Calculations on Cu₂Sr₄O₇ (P2₁/c) with r²SCAN yield a static permittivity of 15. With r²SCAN, we obtain for SrZrSe₃ (strontium zirconium selenide) (Pnma) a least direct gap in r2SCAN, from whose bands the model starts of 0.34 eV. Calculations on FeNi₁₅Si₈O₃₂ (C2/m) with HSE06 yield an energy of formation of -2.1 eV per atom. With r2SCAN+rVV10, we obtain for K₂S₅ (potassium pentasulfide) (P2₁2₁2₁) an energy of formation of -0.7 eV per atom. Experiment gives it a formation enthalpy of -469 kJ/mol (at 298 K, from a table of recommended values). With r²SCAN, we obtain for OsTa₄ (310) (I4/m) a work function of 4.8 eV. With r²SCAN, we obtain for C₂N₂ (cyanogen) (Pbca) an energy of formation of 0.7 eV per atom. Calculations on Hf₇Ba₂O₁₆ (R3̄) with r²SCAN yield a density of 9.14 g/cm³, an energy above competing phases of 46 meV/atom and a cohesive energy of 7.46 eV/atom. With r²SCAN, we obtain for Ru₂CeCP (Cmcm) an energy of formation of -0.7 eV per atom. Calculations on Cd₇HfSb₁₆ (213) (I222) with r2SCAN+rVV10 yield a surface energy of 0.5 J/m². With G₀W₀@r2SCAN (with r2SCAN's spin-orbit coupling added), we obtain for Cd₂GeTe₄ (I4̄) a calculated least direct gap by G0W0 with spin-orbit coupling of 1.22 eV and a calculated excess of the least direct gap over the band gap by G0W0 with spin-orbit coupling of 0.00 eV. Calculations on ordered Mg₀.₇₅Zn₀.₂₅Se (P4̄3m) (start: r²SCAN) with G₀W₀@r2SCAN yield a least direct gap by G0W0 from r2SCAN of 4.04 eV and an excess of the least direct gap over the band gap by G0W0 from r2SCAN of 0.00 eV. With r2SCAN+rVV10, we obtain for VSn₇Zn₈Ag₁₆Te₈S₂₄ (Cm) an energy of formation of -0.4 eV per atom. Calculations on monoclinic hafnium oxide with r2SCAN+rVV10 yield a density of 10.21 g/cm³, an energy above competing phases of -401 meV/atom and a cohesive energy of 7.99 eV/atom. As measured, HfO2 (P21/c) has a density of 10.108 g/cm³ (monoclinic, baddeleyite type, 298 K, X-ray density) and a cohesive energy of 7.81 eV per atom (monoclinic, atomization enthalpy at 298 K, thermochemical cycle). With r2SCAN+rVV10, we obtain for Sn₃CoCd₄Ag₈Se₁₂S₄ (Cm) a net moment of 0.0 μB per atom. Calculations on the (0001) surface of CuTa2S4 (P3m1) with r2SCAN+D4 yield a surface energy of 0.1 J/m². With RPBE, we obtain for SnPt₄Ni₃ (001) (I4/mmm) an adsorption energy of whole H2 in RPBE of -0.09 eV.